DFT results

Q: What does GGA-PBE give for NiSiTi (F-43m) (-3.6% biaxial strain in the (110) plane)?
A: The softest optical mode frequency at q = 0 (negative if unstable) is 297.8 cm-1.

Task: estimate the GFN1-xTB (tight binding) result for CMoN3Ti3 (Amm2).
Answer: softest optical mode frequency at q = 0 (negative if unstable) -114.0 cm-1

Q: What does GGA-PBEsol give for Cd3Na2Te4 (P-43m) (at 1 GPa)?
A: The softest optical mode frequency at q = 0 (negative if unstable) is 33.42 cm-1.

When unstrained GeO2 (P42/mnm) is measured, the electronic permittivity is 4.4 (along c). When unstrained GeO2 (hexagonal, P3121) is measured, the size of the birefringence is 0.04. When unstrained GeO2 (quartz, P3121) is measured, the refractive index is 1.735.
Q: What does GGA-PBE give for α-quartz GeO2 (P3221) (+2.4% biaxial strain in the (0001) plane)?
A: The softest optical mode frequency at q = 0 (negative if unstable) is 103.0 cm-1, the orientationally averaged electronic relative permittivity ε_r,∞ is 3.069, the isotropically averaged refractive index n(λ → ∞) is 1.752 and the signed birefringence (n_ε − n_ω) is 0.014.

Task: estimate the MACE-MPA-0 (machine-learned potential) result for HfO4V (R-3m).
Answer: softest optical mode frequency at q = 0 (negative if unstable) 94.81 cm-1

Task: estimate the EAM (force field) result for Al2CuPd (P-3m1) (on the lattice of AuCuAl2).
Answer: softest optical mode frequency at q = 0 (negative if unstable) 104.3 cm-1

Task: estimate the PBE+D3(BJ) result for BrHgPSr (Pmm2) (+2% uniaxial strain along [010], other dimensions held).
Answer: softest optical mode frequency at q = 0 (negative if unstable) 38.76 cm-1

In the lab, SrTiO3 (Pm-3m) at ambient pressure shows an electronic permittivity of 6.1 (refractive index squared). In the lab, SrTiO3 (cubic, Pm-3m) at ambient pressure shows a refractive index of 2.4082 (at 589 nm). In the lab, SrTiO3 (phase not stated) at ambient pressure shows a size of the birefringence of 0.0024 (single crystal, fully 18O-substituted, approximate low-temperature maximum, under 1.40 kV/cm along [110], rotating analyzer).
Q: What does GGA-PBEsol give for cubic perovskite strontium titanate (at 4 GPa)?
A: The softest optical mode frequency at q = 0 (negative if unstable) is 51.05 cm-1, the orientationally averaged electronic relative permittivity ε_r,∞ is 6.269, the isotropically averaged refractive index n(λ → ∞) is 2.504 and the signed birefringence (n_ε − n_ω) is 0.000.

Q: What does GGA-PBEsol give for cubic Ag2O (Pn-3m)?
A: The softest optical mode frequency at q = 0 (negative if unstable) is 41.59 cm-1.

Q: What does Stillinger-Weber (force field) give for zinc-blende ZnS (F-43m) (+2.25% shear strain between [001] and [110])?
A: The softest optical mode frequency at q = 0 (negative if unstable) is 471.5 cm-1.

Q: What does MACE-MPA-0+D3(BJ) (machine-learned potential) give for Cs2BaPbCl6 (P4/mmm)?
A: The softest optical mode frequency at q = 0 (negative if unstable) is -51.67 cm-1.

Task: estimate the GGA-PBE result for pyrite-type iridium diselenide.
Answer: softest optical mode frequency at q = 0 (negative if unstable) 25.95 cm-1

Q: What does optB88-vdW give for fct iron platinum?
A: The softest optical mode frequency at q = 0 (negative if unstable) is 153.2 cm-1.

Task: estimate the GGA-PBE result for Al2CdCu (P-3m1).
Answer: softest optical mode frequency at q = 0 (negative if unstable) 70.31 cm-1

Q: What does GGA-PBE give for RbTaO3 (Amm2)?
A: The softest optical mode frequency at q = 0 (negative if unstable) is 59.39 cm-1, the orientationally averaged electronic relative permittivity ε_r,∞ is 5.122 and the isotropically averaged refractive index n(λ → ∞) is 2.263.

Q: What does PET-OMat-S (machine-learned potential) give for Hf2Si8TaZr (C222)?
A: The softest optical mode frequency at q = 0 (negative if unstable) is 92.53 cm-1.

Q: What does GGA-PBE give for niobium phosphide (NbP) (I4_1md)?
A: The softest optical mode frequency at q = 0 (negative if unstable) is 179.5 cm-1.

Q: What does PET-OMat-S+D3(BJ) (machine-learned potential) give for Ga2SiTe (P3m1)?
A: The softest optical mode frequency at q = 0 (negative if unstable) is 46.57 cm-1.

Task: estimate the PET-OMAD-S (machine-learned potential) result for Ta4WTi2C7 (Cm).
Answer: softest optical mode frequency at q = 0 (negative if unstable) 81.38 cm-1

Q: What does optB88-vdW give for tungsten disulfide (WS2) (P6_3/mmc) (+2.4% biaxial strain in the (0001) plane)?
A: The softest optical mode frequency at q = 0 (negative if unstable) is 26.84 cm-1.

Task: estimate the RPBE+D3 result for wurtzite aluminum antimonide.
Answer: softest optical mode frequency at q = 0 (negative if unstable) 46.64 cm-1

Task: estimate the PET-OMat-S (machine-learned potential) result for ThRu2Ge2 (I4/mmm) (+0.8% uniaxial strain along [110]).
Answer: softest optical mode frequency at q = 0 (negative if unstable) 79.88 cm-1

Task: estimate the SevenNet-l3i5 (machine-learned potential) result for ScInO3 (Cm).
Answer: softest optical mode frequency at q = 0 (negative if unstable) 60.37 cm-1

Q: What does PET-OMat-S (machine-learned potential) give for zinc-blende indium antimonide (+2% uniaxial strain along [001], other dimensions held)?
A: The softest optical mode frequency at q = 0 (negative if unstable) is 156.1 cm-1.

Task: estimate the PBE+D3(BJ) result for InTe (R3m) (on the lattice of InSe).
Answer: softest optical mode frequency at q = 0 (negative if unstable) 35.63 cm-1

Q: What does PET-OMAD-S (machine-learned potential) give for MgNa2Se4Sn (C2/m)?
A: The softest optical mode frequency at q = 0 (negative if unstable) is 71.61 cm-1.

Task: estimate the PW91 result for AlIr2Mg (Fm-3m).
Answer: softest optical mode frequency at q = 0 (negative if unstable) 148.4 cm-1

Task: estimate the PET-OMAD-S (machine-learned potential) result for TaNbC2 (Pmm2).
Answer: softest optical mode frequency at q = 0 (negative if unstable) 114.0 cm-1

Q: What does rev-vdW-DF2 give for ZrTaNb2N4 (P-6m2)?
A: The softest optical mode frequency at q = 0 (negative if unstable) is 94.27 cm-1.

Q: What does MACE-MPA-0 (machine-learned potential) give for InNaS2 (R-3m) (on the lattice of NaBiS2)?
A: The softest optical mode frequency at q = 0 (negative if unstable) is 86.88 cm-1.

Q: What does SevenNet-l3i5 (machine-learned potential) give for AgBiF4 (Cmmm)?
A: The softest optical mode frequency at q = 0 (negative if unstable) is 47.33 cm-1.

Task: estimate the LDA result for ordered Ge0.25Si0.75 (R3m).
Answer: softest optical mode frequency at q = 0 (negative if unstable) 95.32 cm-1